crystal; symmetry; system; measured; method; remark; result
TaCo6Ge6; P6/mmm; (10-11) surface, 11.2 Å film; -; HISS; doubtful: it includes the strain energy of another functional's geometry; E_surf 2.03 J/m²
TaPt4Se7Te3; P3m1; Br dopant on a Se site (site 5 of 7), substituted fraction x = 1/21; -; r2SCAN+D3(BJ); -; "unit-cell parameter a 3.775 Å; c 27.88 Å; average bond length at the dopant site (3 nearest neighbors) 2.659 Å; relative change in mean atomic volume 0.344 %"
Hf2Zr2CN; Cmmm; -; -; HSE06 hybrid DFT; -; calculated band-gap energy 0.00 eV
BaMg2PNO8; P3; -; -; GGA-PBEsol; -; largest normal-mode wavenumber at the simulation cell's Brillouin-zone center 1173 cm⁻¹
Lu2MoO6; I-42m; Zr dopant on a Lu site, substituted fraction x = 1/8; -; WC; -; "net magnetic moment of the simulation cell (spin only) 1 μ_B; largest on-site spin moment 0.550 μ_B"
Y3ZnAl2; P4/mmm; neutral Zn monovacancy, supercell of 24 atoms; -; GGA-PBEsol; -; DOS near E_F (about ±0.4 eV) 0.662 states/eV per atom
MgNiO3; Pnma; (100) surface, 5.1 Å film; -; r2SCAN meta-GGA; -; electron affinity 5.80 eV
Rb2NaAs; P6_3/mmc; -; -; r2SCAN meta-GGA; -; "calculated max. energy gap near E_F 0.498 eV; calculated ε(lowest unoccupied) − ε(highest occupied) 0.498 eV"
Pu2Ir3Rh3B4; P6/mmm; Sc dopant on a Pu site (next to 6 B, 2 Pu and 12 Rh), substituted fraction x = 1/4; -; HSE06 hybrid DFT; -; "DOS near E_F (about ±0.4 eV) 0.277 states/eV per atom; spin polarization near the Fermi level 26.26 %; net magnetic moment of the simulation cell (spin only) 17.49 μ_B; largest on-site spin moment 4.885 μ_B"
CuCdAlS3; Cm; -; -; GGA-PBEsol; -; lowest zone-center optical phonon frequency (negative if imaginary) 58.77 cm⁻¹
Pb2TaRuO6; R-3; (11-20) surface, 5.6 Å film; -; r2SCAN+rVV10; -; valence band maximum below the vacuum level 4.23 eV
Sr2SeBr2; -; Te dopant on a Br site in a sheet, substituted fraction x = 1/14; -; HSE06 hybrid DFT; -; electron affinity 5.45 eV
SrMg6Zn4; P-6m2; neutral Mg monovacancy (11-fold site), supercell of 33 atoms; -; r2SCAN meta-GGA; -; "average outward breathing displacement of the defect's nearest neighbours -0.040 Å; maximum host-atom displacement 0.337 Å"
AuAgCu2; Pmmm; neutral Cu monovacancy, supercell of 32 atoms; -; HSE06 hybrid DFT; -; DOS near E_F (about ±0.4 eV) 0.214 states/eV per atom
La6Ir2PtNi; R3; Au dopant on a Pt site, substituted fraction x = 1/4; -; r2SCAN+SOC; doubtful: it includes the strain energy of another functional's geometry; substitution energy 0.82 eV
tungsten mononitride; Cmcm; -; WN (P-6m2): volume = 10.23 Å³/atom (diffraction); GGA-PBEsol; -; mean atomic volume 10.0 Å3/atom